* Ga2AlP3 (I-4m2): PBEsol density 3.548 g/cm³, mean distance to the nearest neighbour 2.359 Å, lattice constant a 3.857 Å, lattice constant c 16.32 Å, mean distance from the P site to its 4 nearest neighbours 2.360 Å
* ScMgGe (P6_3/mmc): r2SCAN density of states within about 0.2 eV of the Fermi level 0.441 states/eV per atom
* GaSbBP3 (P3m1): PET-OMat-S (machine-learned potential) formation energy 0.09 eV per atom
* breithauptite (NiSb) (P63/mmc), -1.5% uniaxial strain along [0001]: SevenNet-l3i5 (machine-learned potential) volume 17.4 Å³ per atom; vs experimental value: unstrained NiSb (P63/mmc): volume 17.28 Å³/atom (diffraction)